Simulation summary

Within DFT (PBEsol), Ga1 O3 Sc1 (space group Cm, #8) is found to have a lattice parameter a of 12.65 angstrom, a b lattice parameter of 3.163 angstrom, a lattice parameter c of 6.030 angstrom, a D_calc of 4.632 g/cm³, a nearest-neighbor distance averaged over all atoms of 1.920 angstrom and an average distance from Sc to its 4 nearest neighbors of 2.009 angstrom.

Ge1 N1 V3 (space group Cmcm, #63) was studied in DFT (r2SCAN), where its lattice parameter a equals 3.025 angstrom, its b lattice parameter equals 10.05 angstrom and its lattice parameter c equals 7.719 angstrom.

Nb1 Ta2 Te6 (space group C2/m, #12) was studied in DFT (PBEsol), where its lattice parameter a equals 14.59 angstrom, its b lattice parameter equals 3.607 angstrom, its lattice parameter c equals 9.330 angstrom, its D_calc equals 8.826 g/cm³, its nearest-neighbor distance averaged over all atoms equals 2.729 angstrom and its lattice angle β of the conventional cell equals 110.7 °.

ZrSi2 (space group P21/m) was studied in DFT (PBEsol), where its lattice parameter a equals 3.675 angstrom, its b lattice parameter equals 3.662 angstrom, its lattice parameter c equals 7.511 angstrom, its D_calc equals 4.995 g/cm³, its nearest-neighbor distance averaged over all atoms equals 2.566 angstrom and its average distance from Si to its 6 nearest neighbors equals 2.632 angstrom. As measured, ZrSi2 (orthorhombic, Cmcm) has a density of 4.88 g/cm³ (theoretical density).

ordered Ta0.5Nb0.5Tc (space group Fm-3m, #225) was studied in DFT (PBE), where its lattice parameter a equals 6.368 angstrom, its D_calc equals 12.08 g/cm³, its nearest-neighbor distance averaged over all atoms equals 2.757 angstrom and its shortest interatomic distance equals 2.757 angstrom.

Al5 Ga1 N6 (space group C2/m, #12) was studied in DFT (PBEsol), where its lattice parameter a equals 4.994 angstrom, its b lattice parameter equals 8.648 angstrom, its lattice parameter c equals 4.994 angstrom, its D_calc equals 4.715 g/cm³, its nearest-neighbor distance averaged over all atoms equals 2.016 angstrom and its average distance from Ga to its 6 nearest neighbors equals 2.072 angstrom.

An Al-for-Ga substitution in Ga2 In1 O6 Sc1 (space group P-3m1, #164) (1 of 6 replaced) was studied in DFT (PBEsol), where its lattice parameter a equals 3.300 angstrom, its lattice parameter c equals 11.85 angstrom, its mean dopant-site bond length (CN = 5) equals 1.868 angstrom and its relative change in volume per atom equals -0.960 %.

Within DFT (PBE), a N-for-O substitution (site 4 of 5) in ordered Mg0.4Zn0.6O (space group R3m, #160) (N doping level: 20%) is found to have a lattice parameter a of 3.262 angstrom, a lattice parameter c of 40.79 angstrom, a mean dopant-site bond length (CN = 4) of 2.040 angstrom and a relative change in volume per atom of 1.742 %.

A Ga-for-Sn substitution in D019 Mn3Sn (1 of 6 replaced) was studied in DFT (r2SCAN), where its lattice parameter a equals 5.726 angstrom, its lattice parameter c equals 4.586 angstrom, its mean dopant-site bond length (CN = 12) equals 2.807 angstrom and its relative change in volume per atom equals -2.000 %.

Ge1 Se1 Sn1 Te1 (space group R3m, #160) was studied in DFT (PBEsol), where its lattice parameter a equals 4.175 angstrom, its lattice parameter c equals 20.85 angstrom, its D_calc equals 6.299 g/cm³, its nearest-neighbor distance averaged over all atoms equals 2.849 angstrom and its shortest interatomic distance equals 2.848 angstrom.

Within DFT (PBE), Ti substituting for Ta (6-fold site) in Ta3CN2 (space group Cm) (1 in 18) is found to have a lattice parameter a of 5.203 angstrom, a b lattice parameter of 9.219 angstrom, a lattice parameter c of 2.931 angstrom, a mean dopant-site bond length (CN = 6) of 2.179 angstrom and a relative change in volume per atom of -0.408 %.

Within DFT-LDA, a Nb-for-Ti substitution in Ba1 O3 Ti1 (space group Pm-3m, #221) (1 of 8 replaced) is found to have a lattice parameter a of 3.954 angstrom, a mean dopant-site bond length (CN = 6) of 1.980 angstrom and a relative change in volume per atom of 1.111 %.

C3 Hf4 N1 (space group Pm-3m, #221) was studied in DFT-LDA, where its lattice parameter a equals 4.551 angstrom.

Within DFT (PBEsol), alpha-PbF2 (space group Pnma, #62) is found to have a lattice parameter a of 6.395 angstrom, a b lattice parameter of 3.857 angstrom, a lattice parameter c of 7.653 angstrom, a D_calc of 8.628 g/cm³, a nearest-neighbor distance averaged over all atoms of 2.415 angstrom and a shortest interatomic distance of 2.402 angstrom. In experiments on it, a = 6.427, b = 3.891, c = 7.636 Å (diffraction, on the paper's own axes) and the density is 8.37 g/cm³ (α, PbCl2 type, X-ray).

A S-for-N substitution in In3 N1 P2 (space group P3m1, #156) (1 of 4 replaced) was studied in DFT (r2SCAN), where its lattice parameter a equals 4.047 angstrom, its lattice parameter c equals 9.816 angstrom, its mean dopant-site bond length (CN = 4) equals 2.686 angstrom and its relative change in volume per atom equals 4.613 %.

An In-for-Si substitution (next to 4 Mo, 5 Si and 1 Ta) in Mo2 Si8 Ta1 W1 (space group Pmmm, #47) (In doping level: 12.5%) was studied in DFT (r2SCAN), where its lattice parameter a equals 3.237 angstrom, its b lattice parameter equals 6.587 angstrom, its lattice parameter c equals 8.144 angstrom, its mean dopant-site bond length (CN = 10) equals 2.782 angstrom and its relative change in volume per atom equals 5.878 %.